Computed values

formula	symmetry	case	theory	remark	result	measured
C10H8Br2F2N2Ni	P-1	at 0.5 GPa	r²SCAN+rVV10	-	lattice constant a 6.784 Å; lattice constant b 6.996 Å; lattice constant c 7.257 Å; density 2.439 g/cm³; mean distance to the nearest neighbour 1.274 Å; mean distance from the Ni site to its 2 nearest neighbours 1.875 Å	-
cubic Rh3Cr	#221	-1% equibiaxial strain in (001)	GGA-PBEsol	-	density 11.60 g/cm³; mean distance to the nearest neighbour 2.617 Å; shortest distance from Rh to its first shell of neighbours 2.617 Å; longest distance from Rh to its first shell of neighbours 2.642 Å; strain normal to the (001) plane 0.852 %	-
trigonal V2W2STe7	#156	+2% equibiaxial strain in (0001)	r²SCAN+rVV10	-	density of states within about 0.4 eV of the Fermi level 0.238 states/eV per atom; spin polarisation near the Fermi level 26.22 %; largest spin moment on one atom 1.269 μB; energy relative to the unstrained cell 8.730 meV/atom; mean in-plane stress, positive in tension 2.751 GPa	-
TiFe2Ga	P4/mmm	-	rVV10	without LO-TO splitting	highest zone-center phonon frequency 298 cm-1	-
monoclinic Al8GaInAs4P6	#6	-	OFR2	doubtful: it includes the strain energy of another functional's geometry	formation energy -0.55 eV/atom	-
tetragonal Zn2PbMgSe4	#121	lattice parameters set to MgCdZn2Se4 values	HSE	-	calculated band gap 1.68 eV	-
VCo4Ga3	Cmmm	Cmmm order with 33% unlike pairs	PBEsol+DMFT	-	largest lasting moment of a d shell in the paramagnet 0.346 μB; largest instantaneous moment of a d shell 1.799 μB; mass enhancement of the quasiparticles 1.641	-
2H-WTe2	-	at a pressure of 4 GPa	rev-vdW-DF2	doubtful	hole mass (harmonic mean over directions) 1.213 m_e	-
rhombohedral PrRbS2	#166	-0.75% equibiaxial strain in (0001)	PET-OMat-S (machine-learned potential)	-	volume 30.0 Å³/atom	unstrained PrRbS2 (R-3m): volume = 29.44 Å³/atom (293 K, diffraction)
trigonal V6Ta4GeSi	#164	-	PET-OMAD-S (machine-learned potential)	-	formation energy -0.33 eV/atom	-
rhombohedral CdPb4Se5	#166	-	TASK	-	calculated smallest direct gap 1.489 eV	-
hexagonal Al3PdRh2Zr3	#189	-	HSE	doubtful: it includes the strain energy of another functional's geometry	formation energy -1.01 eV/atom	-
hexagonal GaInO3	#169	-3% [0001] uniaxial strain	r²SCAN	doubtful	hole mass (harmonic mean over directions) 5.060 m_e	-
gray As	-	-1% [1-100] uniaxial strain	PET-OMAD-S+D3(BJ) (machine-learned potential)	doubtful: it relaxed to a cell whose proportions differ from the given one's by over 8%	lowest optical phonon at the zone centre (negative if imaginary) 141.1 cm⁻¹	-
Al3Te2Se2	C2/m	-0.75% biaxial strain in the (100) plane	HSE	-	density of states within about 0.2 eV of the Fermi level 0.203 states/eV per atom; energy relative to the unstrained cell 0.928 meV/atom; mean in-plane stress, positive in tension -0.879 GPa	-
cubic AlPt3	-	-1.6% equibiaxial strain in (110)	MN12-SX	-	calculated band gap 0.00 eV	-